Computed values

When R-phase NiTi (space group P3̄, no. 147) is calculated with MEAM (force field), the volume is 13.5 Å³ per atom. Measurements on it find a volume of 13.66 Å³/atom (diffraction).